Computed values

Task: estimate the PBEsol result for RbK₂F₃ [#71].
Answer: mean atomic volume 20.9 Å3/atom

Q: What does r2SCAN give for Ta₂GeSi₃ [#129]?
A: The mean atomic volume is 14.9 Å3/atom.

Q: What does PBEsol give for wurtzite CdTe [#186]?
A: The mean atomic volume is 34.4 Å3/atom.
As measured, CdTe (F-43m) has a volume of 34.01 Å³/atom (diffraction).

Q: What does r2SCAN0+SOC give for bridgmanite (MgSiO3) [Pnma]?
A: The mean atomic volume is 8.0 Å3/atom.
Experimentally, it has a volume of 8.13 Å³/atom (diffraction).

Task: estimate the PET-MAD-S 1.6 (machine-learned potential) result for In₂CCl₂ [#164].
Answer: mean atomic volume 20.1 Å3/atom

Q: What does r2SCAN give for CdCN₂ [#166]?
A: The mean atomic volume is 13.3 Å3/atom.
When CdCN2 (R-3m) is measured, the volume is 13.10 Å³/atom (diffraction).

Task: estimate the optB88-vdW result for ZnGa₂ [#225].
Answer: mean atomic volume 19.1 Å3/atom

Task: estimate the OFR2 result for In₄AsP₃ [#221].
Answer: mean atomic volume 21.0 Å3/atom

Task: estimate the LDA result for Mg4ZnO5 [I4/m] (+1% biaxial strain in the (100) plane).
Answer: mean atomic volume 9.3 Å3/atom

Task: estimate the r2SCAN result for ZrIrCoAl [#216] ((001)-plane biaxial strain: +2.4%).
Answer: mean atomic volume 15.5 Å3/atom

Q: What does r2SCAN give for Rb3ClBr2 [Immm]?
A: The mean atomic volume is 39.7 Å3/atom.

Task: estimate the r2SCAN+D4 result for MgHg3S3Te [Pmn21].
Answer: mean atomic volume 27.0 Å3/atom